Q: What does HSE06@PBE give for ordered Ge$_{0.25}$Si$_{0.75}$ (space group C2/m, no. 12)?
A: The calculated lowest direct band-gap energy E$_{dir}$ is 1.493 eV.

Q: What does B3LYP give for the $\mathrm{V_{P}}^{×}$ defect in As1 P1 S3 (space group P2$_1$/c, no. 14) (40-atom cell)?
A: The calculated electronic gap between occupied and empty levels is 1.483 eV, the M$_{tot}$ per cell is 1 Bohr magnetons and the maximum spin magnetic moment on a single atom is 0.383 Bohr magnetons.

Q: What does PBE give for the $\mathrm{Pt_{i}}^{×}$ defect in Pt1 Te1 (space group R-3m, no. 166) (28-atom cell)?
A: The DOS near E$_F$ (about ±0.4 eV) is 0.467 states/eV per atom.

Q: What does RPBE give for S2 Se1 Ti3 (space group Cm, no. 8) (remark: doubtful: it includes the strain energy of another functional's geometry)?
A: The ΔE$_f$ is -1.23 eV/atom.

Task: estimate the vdW-DF-C09 result for the (11-20) surface of Ge1 Se1 Sn1 Te1 (space group R3m, no. 160) (14.9 Å film).
Answer: calculated lowest direct band-gap energy E$_{dir}$ 0.629 eV

Q: What does PET-MAD-S 1.6 (machine-learned potential) give for Au2 Ge1 K2 Se4 (space group Fddd, no. 70)?
A: The ΔE$_f$ is -0.74 eV/atom.

Q: What does HSE06@PBE give for the (100) surface of GeSiO4 (space group P21) (4.3 Å film)?
A: The calculated lowest direct band-gap energy E$_{dir}$ is 6.347 eV.

Q: What does PBEsol+D3(BJ) give for the $\mathrm{Cd_{Ga}}$ defect (site 1 of 2) in gallium monoselenide (GaSe) (space group P-6m2, no. 187) (1 in 16) (remark: doubtful: the moment doesn't fit the electron count, so bands are partly filled on this k-mesh)?
A: The calculated largest gap near E$_F$ is 0.316 eV and the calculated electronic gap between occupied and empty levels is 0.000 eV.
In the lab, undoped GaSe (P-6m2) shows a band gap of 2.0 eV (300 K).

Task: estimate the revPBE result for the (110) surface of zinc-blende ZnSe (5.9 Å film).
Answer: E$_{vac}$ − E$_{VBM}$ 5.47 eV
In experiments on it, the ionisation energy is 6.82 eV ((110) face, photothreshold).

Task: estimate the HSE06 result for the $\mathrm{Pb_{Hf}}$ defect (next to 3 C and 3 N) in C1 Cr1 Hf2 N2 (space group P3m1, no. 156) (12.5% Pb).
Answer: M$_{tot}$ per cell 10 Bohr magnetons and maximum spin magnetic moment on a single atom 2.443 Bohr magnetons

Q: What does vdW-DF-C09 give for a neutral Al-on-Mg antisite (6-fold site) in Mg3Al2N4 (space group C2/c) (36-atom cell, from the pure elements) (remark: doubtful: it includes the strain energy of another functional's geometry)?
A: The defect formation energy is 2.15 eV.

Task: estimate the PBEsol result for the $\mathrm{Mo_{Ti}}$ defect (site 1 of 2) in Hf1 N4 Nb1 Ti2 (space group P3m1, no. 156) (1 in 8).
Answer: DOS near E$_F$ (about ±0.4 eV) 0.415 states/eV per atom

Q: What does PBEsol give for Hf1 O8 Ti2 Zr1 (space group Cm, no. 8)?
A: The mixing energy relative to ZrTiO$_4$ and HfTiO$_4$ in the C2/m structure is 0.075 meV per atom.

Q: What does rVV10 give for Se4 Sn1 Ti1 (space group P2/m, no. 10)?
A: The avg. interlayer spacing is 5.980 angstrom.

Task: estimate the PBEsol result for Ba2 Nb1 O6 Ti1 (space group Fm-3m, no. 225).
Answer: V/N 13.1 A^3/atom

Q: What does PBEsol give for ordered Al$_{0.5}$In$_{0.5}$N (space group R3m, no. 160)?
A: The V/N is 12.9 A^3/atom.